Ta2PbB2 (Pmmn) / r2SCAN meta-GGA / magnetic moment per atom: 0.00 μ_B/atom
Ti4NbSbO13 (P2/m, monoclinic) / r2SCAN+U / magnetic moment per atom: 0.00 μ_B/atom
SnVO2 (R-3m, rhombohedral) / r2SCAN meta-GGA (remark: the magnetic order is undecided) / magnetic moment per atom: 0.00 μ_B/atom
MnGe2O6 (P42/mnm, tetragonal) / r2SCAN+U / magnetic moment per atom: 0.33 μ_B/atom
K2Ir3Ge2As (Cmcm) / r2SCAN meta-GGA / magnetic moment per atom: 0.00 μ_B/atom
Sc2V5O8 (Immm) / HSE06 hybrid DFT / magnetic moment per atom: 0.00 μ_B/atom
Li2Pd2Cu (I4/mmm, tetragonal) / r2SCAN meta-GGA / magnetic moment per atom: 0.00 μ_B/atom
Cu2ZnSiTe4 (Pc, monoclinic) / r2SCAN meta-GGA / magnetic moment per atom: 0.00 μ_B/atom
CsZr6Te2 (I4/mmm, tetragonal) / GGA-PBEsol / magnetic moment per atom: 0.00 μ_B/atom
In4SnS8 (R3m, rhombohedral) / r2SCAN+rVV10 / magnetic moment per atom: 0.00 μ_B/atom
Cr2P (P21/m, monoclinic) / r2SCAN meta-GGA / magnetic moment per atom: 0.00 μ_B/atom
Li2TlMgSbSe4 (P63mc, hexagonal) / r2SCAN+rVV10 / magnetic moment per atom: 0.00 μ_B/atom
Rh4Ir2In3SbS4 (P2) / HSE06 hybrid DFT / magnetic moment per atom: 0.00 μ_B/atom
K3ZnH5 (I4/mcm, tetragonal) / r2SCAN meta-GGA / magnetic moment per atom: 0.00 μ_B/atom
monoclinic BaIrO3 (C2/m) / r2SCAN meta-GGA (remark: the magnetic order is undecided) / magnetic moment per atom: 0.00 μ_B/atom [observed: net moment 0.006 μB/atom (a weak ferromagnet's, saturated only at 20 T, at 5 K)]
Ba3Co(CN)3 (P63/m) / r2SCAN meta-GGA / magnetic moment per atom: 0.00 μ_B/atom
ReB2 (R-3m, rhombohedral) / r2SCAN meta-GGA / magnetic moment per atom: 0.00 μ_B/atom
CuMg23Cd7InO32 (P1, triclinic) / r2SCANh / magnetic moment per atom: 0.00 μ_B/atom
Ge3Te2Se (P-3m1) / r2SCAN+rVV10 / magnetic moment per atom: 0.00 μ_B/atom
Sm2Pt3Ge5 (Ibam, orthorhombic) / r2SCAN meta-GGA (remark: 4f moments left out) / magnetic moment per atom: 0.00 μ_B/atom
NaSrCu2ScZrSe6 (P21, monoclinic) / r2SCAN meta-GGA / magnetic moment per atom: 0.00 μ_B/atom
LaPd2Ge (Pnma, orthorhombic) / r2SCAN meta-GGA / magnetic moment per atom: 0.00 μ_B/atom
Hf2TaSi2 (P4/mbm, tetragonal) / GGA-PBEsol / magnetic moment per atom: 0.00 μ_B/atom
CdSnAs2 (Pbam, orthorhombic) / r2SCAN+rVV10 / magnetic moment per atom: 0.00 μ_B/atom
Hf31RuO64 (Cm, monoclinic) / r2SCAN meta-GGA / magnetic moment per atom: 0.00 μ_B/atom
Hf2Tl2N (P-3m1) / r2SCAN+rVV10 / magnetic moment per atom: 0.00 μ_B/atom
CsLi3Si4O10 (C2/m) / r2SCAN+rVV10 / magnetic moment per atom: 0.00 μ_B/atom
Ni3AuN (Cmcm, orthorhombic) / r2SCAN meta-GGA / magnetic moment per atom: 0.00 μ_B/atom
ZnBe3Se4 (I-42m, tetragonal) / r2SCAN+rVV10 / magnetic moment per atom: 0.00 μ_B/atom
AlMo3Si2ON8H3 (P3m1, trigonal) / r2SCAN+D4 / magnetic moment per atom: 0.00 μ_B/atom
SrIr2BeB (Fdd2, orthorhombic) / r2SCAN meta-GGA / magnetic moment per atom: 0.00 μ_B/atom
melilite Sr2CoSi2O7 / HSE06 hybrid DFT / magnetic moment per atom: 0.00 μ_B/atom [observed: saturation moment per atom 0.2917 μB (single crystal, in a saturating field, 2 K, high-field magnetization up to 32 T)]